First-principles data

Cd5OS4 (I-4) was studied in r2SCAN+rVV10, where its bulk modulus equals 70 GPa.

Fe4O3F5 (Cmcm) was studied in r2SCAN+U, where its bulk modulus equals 147 GPa.

Li2BaPt (Pmmn) was studied in DFT-r2SCAN, where its bulk modulus equals 33 GPa.

Within DFT-r2SCAN, Ga2TeSe2 (I41md) is found to have a bulk modulus of 26 GPa.

Hg2Mo2O7 (P-1) was studied in DFT-r2SCAN, where its bulk modulus equals 45 GPa.

Within DFT-r2SCAN, Ba3Zn4 (Cmcm) is found to have a bulk modulus of 21 GPa.

Within r2SCAN+rVV10, LiSi2P3 (Cmc2_1) is found to have a bulk modulus of 71 GPa.

InGa3N4 (P-43m) was studied in DFT-r2SCAN, where its bulk modulus equals 179 GPa.

HgGaSbTe (R3m) was studied in r2SCAN+rVV10, where its bulk modulus equals 49 GPa.

ScInTe2 (R-3m) was studied in DFT-r2SCAN, where its bulk modulus equals 34 GPa.

Within DFT-r2SCAN, LiSc2O3 (Cmmm) is found to have a bulk modulus of 175 GPa.

Mg3Hg2Se5 (I-4m2) was studied in r2SCAN+rVV10, where its bulk modulus equals 52 GPa.

Within r2SCAN+U, double perovskite Sr2CuWO6 is found to have a bulk modulus of 143 GPa.

LiGaGe2O6 (C2/c) was studied in r2SCAN+U, where its bulk modulus equals 108 GPa.

Na2Sn(BO3)2 (R-3) was studied in DFT-r2SCAN, where its bulk modulus equals 94 GPa.

HoRh2P2 (P4/nmm) was studied in DFT-r2SCAN, where its bulk modulus equals 179 GPa.

Within DFT-r2SCAN, Nb2Ru3Zn (Cmmm) is found to have a bulk modulus of 238 GPa.

Within DFT-r2SCAN, Ni5Zn2Ge (I4/mmm) is found to have a bulk modulus of 188 GPa.

In experiments on Ti3AlC2 (P63/mmc), the bulk modulus is 165 GPa (295 K). Within DFT-r2SCAN, Ti3AlC2 MAX phase is found to have a bulk modulus of 168 GPa.

BiSb3S6 (P2_1/m) was studied in r2SCAN+rVV10, where its bulk modulus equals 34 GPa.

Within r2SCAN+rVV10, TaW2 (Fmmm) is found to have a bulk modulus of 284 GPa.

Experiment gives MgTi2O5 (Cmcm) a bulk modulus of 158 GPa (karrooite, pseudobrookite type, disordered cations, isothermal, K' fixed at 4, high-pressure X-ray diffraction). Within r2SCAN+U, karrooite (MgTi2O5) (Cmcm) is found to have a bulk modulus of 177 GPa.

Ca2Nb2O7 (P-31m) was studied in DFT-r2SCAN, where its bulk modulus equals 70 GPa.

In3Se2S2 (R-3m) was studied in DFT-r2SCAN, where its bulk modulus equals 30 GPa.

Within DFT-r2SCAN, YAuAl2 (Cmcm) is found to have a bulk modulus of 104 GPa.

Ti3Co4Zn (R-3m) was studied in DFT-r2SCAN, where its bulk modulus equals 167 GPa.

Within DFT-r2SCAN, Ti3RhC2 (P63/mmc) is found to have a bulk modulus of 221 GPa.

Within DFT-r2SCAN, HfSi2O6 (C2/c) is found to have a bulk modulus of 106 GPa.

Na5Co3F12 (P-1) was studied in r2SCAN+U, where its bulk modulus equals 64 GPa.

Measurements on Mg2SiO4 (Fd-3m) find a bulk modulus of 166 GPa (ringwoodite, adiabatic, hydrous with 2.30 wt% H2O, Brillouin). ringwoodite (Mg2SiO4) was studied in r2SCAN+U, where its bulk modulus equals 192 GPa.

Within r2SCAN+rVV10, RbHf2Se6 (Immm) is found to have a bulk modulus of 52 GPa.

Within DFT-r2SCAN, BaCaCd4 (P6/mmm) is found to have a bulk modulus of 34 GPa.